Compound & Symmetry & System & Theory & Calculated band-gap energy [eV] & expt. \\
\hline
ZnMoN2 & P63/mmc, no. 194 & - & SCAN+rVV10 & 0.43 & - \\
Si5C2Sn3 & Cm & -1% uniaxial strain along [010] & DFT (PBEsol) & 0.00 & - \\
alpha-SnSe & - & uniaxially strained by +1.5% along [001], zero transverse strain & HSE06 hybrid DFT & 1.15 & unstrained SnSe (Pnma): band gap 0.88 eV (polycrystal, 95% dense, UV-Vis-NIR reflectance) \\
BeCu2I4 & I-42m & - & MS0 & 2.63 & - \\
ordered RbTa0.75Nb0.25O3 & Im-3m, no. 229 & lattice fixed to that of K4Ta3NbO12 & HSE06 hybrid DFT & 3.29 & - \\
Sc5Pb4 & C2/m & - & r2SCAN meta-GGA & 0.00 & - \\
YRu & Pm-3m & -2.25% uniaxial strain along [111] & HSE06 hybrid DFT & 0.00 & - \\
Mo2SSe2Te & P3m1 & +1% biaxial strain in the (0001) plane & rev-vdW-DF2 & 0.36 & - \\
Ca3As2 & P63/mmc, no. 194 & - & HSE06 hybrid DFT & 1.98 & - \\
LiCo3C & Pm-3m, no. 221 & - & DFT (PBEsol) & 0.00 & - \\
NbMoGa6 & P4/mmm, no. 123 & lattice fixed to that of NbMoAl6 & r2SCAN+rVV10 & 0.00 & - \\
BaPtIrGa2 & I-4m2, no. 119 & - & MS0 & 0.00 & - \\
Cd3SiS2F6 & P-3m1, no. 164 & lattice fixed to that of Hg3SiS2F6 & rev-vdW-DF2 & 2.83 & - \\
ordered Ga0.2Al0.8P0.4As0.6 & R3m, no. 160 & - & PBEsol+D3 & 1.17 & - \\
ordered Pd4Te0.5Se0.5 & C2, no. 5 & - & HSE03 & 0.00 & - \\
VCo3 & Pm-3m, no. 221 & ε_biax = +3% in the (111) plane & SCAN & 0.00 & - \\